FeN (F-43m): theory against experiment

Volume. Calculations give 10.85 Å³/atom with r2SCAN+rVV10, 10.95 Å³/atom with r2SCAN and 11.34 Å³/atom with HSE06. Experiment gives 9.99 Å³/atom (diffraction).